DFT results

r2SCAN+rVV10 run on cesium thallium tin chloride (CsTlSnCl6) [F-43m] finished: volume = 28.4 Å³/atom
HSE06+D3 run on CsNiCl3-type CsCdBr3 finished: volume = 33.4 Å³/atom [experiment: CsCdBr3 (P63mc): volume 34.87 Å³/atom (293 K, diffraction)]